First-principles data

Formula, Space group, Case, Method, Remark, Result, measured
TaTi2W3, #123, -, DFT (LDA), -, density of states within about 0.2 eV of the Fermi energy 1.333 states/eV per atom, -
AlAuCaZn, #36, -, PET-OMat-S (machine-learned potential), -, atomic volume 20 Å³/atom, -
AcO6ScTe, #149, [0001] axis strained uniaxially by -1%, DFT-r2SCAN, -, strain energy 0.523 meV/atom; uniaxial stress (tension positive) -1.124 GPa, -
O4WY, #65, (001) plane strained biaxially by -2%, PET-OMAD-S (machine-learned potential), without LO-TO splitting, highest-frequency Γ mode without LO–TO splitting 804 cm-1, -
Ba2Cl2S, #164, -, PET-OMat-S+D3(BJ) (machine-learned potential), -, elastic constant C44 21.96 GPa; ν_VRH 0.316, -
BrCl2I, #2, external pressure of 4 GPa, rVV10, without LO-TO splitting, highest-frequency Γ mode without LO–TO splitting 294 cm-1, -
Cl8PbSn3, #8, -, DFT-r2SCAN, -, "harmonic average of the effective mass of holes over crystal directions 1.671 m_0; highest Γ-point phonon frequency of the simulation cell 229.9 cm-1; E_mix (ref. PbCl2 and SnCl2, both P21/m) 3.820 meV/atom", -
AuCs2I, #166, -, B1WC, -, calculated minimum direct energy gap 3.962 eV, -
AuNaPbSe2, #13, -, MACE-MPA-0 (machine-learned potential), -, shear modulus (VRH average) 9.06 GPa; aggregate Young's modulus Y (VRH) 23.90 GPa; ν_VRH 0.319; polycrystalline longitudinal sound velocity 2.234 km s⁻¹; v_t (polycrystal) 1.152 km s⁻¹; Debye temperature (elastic) 125.8 K, -
F6MoSb, #148, -, PBEsol0, doubtful: it relaxed to a cell whose proportions differ from the given one's by over 8%; without LO-TO splitting, highest-frequency Γ mode without LO–TO splitting 599 cm-1, -
BaCaO4Sr2, #65, (001) plane strained biaxially by -1.6%, DFT-HSE06, -, calculated energy gap 4.2 eV, -
Pt2Si, I4/mmm, -, TASK, -, density of states within about 0.2 eV of the Fermi energy 0.218 states/eV per atom; average Fermi velocity 12.18 10⁵ m/s, -
PtTe, R-3m, +1.2% uniaxial strain along [1-100], r2SCAN+D3(BJ), without LO-TO splitting, highest-frequency Γ mode without LO–TO splitting 179 cm-1, "PtTe (R-3m): highest zone-centre phonon 185.1 cm⁻¹ (film, Raman)"
Ag2InLa3, #123, -, DFT-r2SCAN, -, ΔH_f -0.4 eV atom⁻¹, -
AgCa2GaSe4, I-42m, -, DFT-PBEsol, -, lowest zone-centre optic mode frequency (negative when imaginary) 32.10 cm-1, -
Ag2BaS2, #141, -, vdW-DF, -, atomic volume 29 Å³/atom, Ag2BaS2 (P-3m1): volume 23.97 Å³/atom (diffraction)
tantalum nitride (TaN), #189, -, DFT (LDA), -, density of states within about 0.2 eV of the Fermi energy 0.098 states/eV per atom, -
GaHf3Rh6Zn2, #71, external pressure of 10 GPa, DFT-r2SCAN, -, unit cell dimension a 4.335 Å; length of lattice vector b 6.175 Å; unit-cell edge length c 12.99 Å; crystal density 12.92 g/cm3; average nearest-neighbor distance ⟨d_NN⟩ 2.653 Å; minimum distance from Zn to its nearest neighbors 2.664 Å, -
RbSbSr, #129, -, DFT-r2SCAN, -, lowest zone-centre optic mode frequency (negative when imaginary) 30.34 cm-1, -
Sr2Ag2AsPO8, Amm2, -, DFT-PBEsol, -, effective mass of electrons 0.39 m_0, -
Hf3O2S2Sc, #156, at the lattice parameters of ScHf3C2S2, DFT-r2SCAN, -, calculated energy gap 0.0 eV, -
CoRuSi2Zr, #119, -, DFT-r2SCAN, -, ρ(300 K) 18 μΩ-cm, -
AlInO6TiZn, #146, -, LDA+U, -, total (electronic + ionic) dielectric constant 18, -
Pt3Rb2Se4, #69, -, vdW-DF-cx, -, harmonic average of the effective mass of holes over crystal directions 0.618 m_0, -